Hg3CdTe4 in R3m, at 2 GPa by Stillinger-Weber (force field) => lowest zone-center optical phonon frequency (negative if imaginary) 27.24 cm^-1
Ga2In in Fd-3m by DFT (r2SCAN) => D_calc 6.692 g/cm³, average distance from each atom to its closest neighbor 2.977 angstrom, lattice constant a 7.962 angstrom, mean distance between the indium site and the 16 closest atoms 3.337 angstrom
Fe3Al in Fm-3m, +2% biaxial strain in the (001) plane, other dimensions held by HSE12s (remark: doubtful: the cells may be in different spin or electronic states, so their differences needn't come from the stated change; without LO-TO splitting) => highest-frequency Γ mode without LO–TO splitting 308 cm^-1
VW2S3Se3 in Cm by r2SCAN+D3(BJ) => D_calc 7.355 g/cm³, average distance from each atom to its closest neighbor 2.414 angstrom, lattice constant a 16.83 angstrom, cell parameter along the b axis 3.242 angstrom, unit-cell parameter c 6.540 angstrom, cell angle beta (conventional cell) 107.9 degrees
Ga2SrSe2Te2 in Cccm, on the lattice of BaGa2Se2Te2 by DFT (r2SCAN) => average distance from each atom to its closest neighbor 2.647 angstrom, mean distance between the strontium site and the 8 closest atoms 3.510 angstrom
AlN in Fm-3m, +2.4% biaxial strain in the (001) plane by DFT (r2SCAN) => average volume per atom 8 Å³/atom [observed: unstrained AlN (P63mc): volume = 10.43 Å³/atom (diffraction)]
Zn5S4Te in R3m by SCAN+rVV10 => average volume per atom 21 Å³/atom
HfMoGe4 in C2/m by DFT-PBEsol => lowest zone-center optical phonon frequency (negative if imaginary) 127.4 cm^-1
Al3As2Sb in I-4m2 by MS2 => theoretical E_gap 1.5 eV
Pt2Si in Fm-3m by TM => E_f -0.7 eV atom⁻¹ [observed: Pt2Si (I4/mmm): formation enthalpy = -213.4 kJ/mol, or -0.73719 eV/atom]
ZnBeS2 in P3m1, -2% uniaxial strain along [1-100] by DFT (r2SCAN) => lattice constant a 3.572 angstrom, unit-cell parameter c 6.009 angstrom, D_calc 3.417 g/cm³, average distance from each atom to its closest neighbor 2.159 angstrom, shortest S nearest-neighbour distance 2.099 angstrom, distance from sulfur to the furthest atom in its first coordination sphere 2.312 angstrom
InCuNi2 in P4/mmm by DFT (r2SCAN) => average volume per atom 13 Å³/atom